{"formula": "NaBiF4", "sg": "No. 166", "xc": "DFT-PBE", "enthalpy of formation [eV atom⁻¹]": -2.5}
{"formula": "MgAlPO5", "sg": "No. 14", "xc": "PET-OMat-S (machine-learned potential)", "lowest optical phonon frequency at Γ (imaginary shown as negative) [cm^-1]": 82.24}
{"formula": "NaTi2CAs", "sg": "No. 99", "xc": "RPBE", "volume [Å³/atom]": 20}
{"formula": "HfWO5", "sg": "No. 31", "xc": "TPSS", "remark": "doubtful", "hole conductivity effective mass (directional harmonic mean) [mₑ]": 4.506}
{"formula": "Mo3WTe8", "case": "2D form", "xc": "rev-vdW-DF2", "electronic density of states near the Fermi level (within about 0.2 eV) [states/eV per atom]": 0.198}
{"formula": "BaPd2As2", "sg": "No. 12", "case": "constrained to the BaNi2As2 lattice", "xc": "DFT-PBE", "electronic density of states near the Fermi level (within about 0.2 eV) [states/eV per atom]": 0.773}
{"formula": "BiSbI6", "case": "2D form, in-plane ε_xx = ε_yy = +0.8%", "xc": "SevenNet-l3i5+D3(BJ) (machine-learned potential)", "lowest optical phonon frequency at Γ (imaginary shown as negative) [cm^-1]": 29.17}
{"formula": "EuCo9Sn2", "sg": "No. 141", "xc": "PBE+U", "net magnetization [μB per atom]": 0.4}
{"formula": "FeSi-type RuSi", "case": "(110) plane strained biaxially by +1.5%", "xc": "PBE0@PBE", "remark": "doubtful: the step to a band edge, which was taken from another method's bands, may not hold here", "calculated lowest direct band-gap energy E_dir [eV]": 0.928, "experiment": "unstrained RuSi (P213): band gap = 0.31 eV (activated resistivity)"}
{"formula": "KBiTi2O6", "sg": "No. 25", "xc": "DFT-PBE", "remark": "doubtful", "enthalpy of formation [eV atom⁻¹]": -2.5}
{"formula": "BN", "sg": "No. 187", "xc": "GFN1-xTB (tight binding)", "K_0 [GPa]": 126, "experiment": "BN (c-BN, F-43m): bulk modulus = 377 GPa"}
{"formula": "GdGaB4", "sg": "No. 65", "xc": "PBE+U", "maximum atom-resolved spin moment [μ_B]": 6.870}
{"formula": "Sn2Pt2S7Se", "sg": "No. 156", "case": "(0001) plane strained biaxially by -2.25%", "xc": "DFT-PBEsol", "calculated band gap [eV]": 0.5}
{"formula": "NbMoSe3Te", "sg": "No. 156", "case": "(0001) plane strained biaxially by -0.8%", "xc": "PBE+D3(BJ)", "cell length a [Å]": 3.365, "c-axis length [Å]": 12.99, "ρ [g/cm³]": 7.212, "mean distance to the closest neighbouring atom [Å]": 2.591, "shortest Te–neighbor distance in the first coordination shell [Å]": 2.778, "largest Te–ligand distance in the first coordination shell [Å]": 2.778}
{"formula": "InGaPAs", "sg": "No. 156", "xc": "DFT-PBEsol", "remark": "without LO-TO splitting", "highest optical phonon frequency at Γ [cm^-1]": 338}
{"formula": "TaNbP2", "sg": "No. 156", "xc": "PET-OMat-S (machine-learned potential)", "enthalpy of formation [eV atom⁻¹]": -0.1}